WMoS4 (space group P-3m1)
functional: HSE06
computed energy band gap: 1.32 eV
expt.: WMoS4 (alloy, P63/mmc): band gap = 1.4 eV (photoluminescence at ambient conditions)

K4Tl8La4SeS11 (space group Pm)
functional: HSE06
computed energy band gap: 2.21 eV

Lu4SnGe2O12 (space group C2/m)
functional: HSE06
computed energy band gap: 4.65 eV

SrAl2C2 (space group P-3m1)
functional: G0W0 with spin-orbit coupling
computed energy band gap: 1.26 eV